Computed values

Crystal & Symmetry & Case & Functional & Remark & Result & experiment \\
\hline
Nb$_2$O$_2$IBr$_3$ & P1, no. 1 & +3% [010] uniaxial strain, lateral dimensions fixed & HSE06+D3(BJ) & - & lowest optical phonon at the zone centre (negative if imaginary) 64.91 cm⁻¹ & - \\
Cu$_4$TiSe$_4$ & I$\bar{4}$2m, no. 121 & - & PBEsol & - & mean electron mass 0.83 m_e & - \\
ordered K$_{0.4}$Na$_{0.6}$H & C2/m, no. 12 & - & DD-RSH-CAM & - & calculated smallest direct gap 6.112 eV & - \\
TiRhAg$_2$ & I4/mmm, no. 139 & 4.5 GPa & HSE06 & - & lowest optical phonon at the zone centre (negative if imaginary) -44.13 cm⁻¹ & - \\
Pt2B & P63/mmc & - & r2SCAN & - & lattice constant a 2.926 Å; lattice constant c 10.35 Å; density 17.36 g/cm³; mean distance to the nearest neighbour 2.184 Å & - \\
CuAl$_2$AsTe$_2$ & I$\bar{4}$m2, no. 119 & - & PBEsol & doubtful & static permittivity 12 & - \\
Sn$_2$Sb$_2$STe$_4$ & P$\bar{3}$m1, no. 164 & - & r²SCAN+rVV10 & without LO-TO splitting & top optical phonon 196 cm-1 & - \\
BaSrSeSO$_8$ & P3m1, no. 156 & under biaxial strain of +0.5% in the (10$\bar{1}$0) plane & PBEsol & - & energy relative to the unstrained cell -0.260 meV/atom; mean in-plane stress, positive in tension 0.408 GPa & - \\
In$_3$Ga$_3$As$_4$Sb$_2$ & P3m1, no. 156 & - & r²SCAN+D3(BJ)-ATM+SOC & - & energy of formation -0.3 eV/atom & - \\
Ta$_2$Co & I4/mcm, no. 140 & - & PET-OMat-S (machine-learned potential) & - & volume 16 Å³/atom & volume = 15.49 Å³/atom (diffraction) \\
GaAlTeS & P3m1, no. 156 & -2.4% biaxial strain in (0001), no Poisson relaxation & HSE06+D3(BJ) & - & calculated band gap 1.1 eV & - \\
Ba$_3$ZrSnPbO$_9$ & P3m1, no. 156 & - & r2SCAN & - & energy of formation -2.7 eV/atom & - \\